First-principles data

CeB3C3 (space group R3m, No. 160) / PET-OMat-S (machine-learned potential) / average volume per atom 9.7 Å^3/atom
wurtzite MgTe, wurtzite input cell / DFT-PBE / average volume per atom 34.5 Å^3/atom [lab value: volume 32.42 Å³/atom (diffraction)]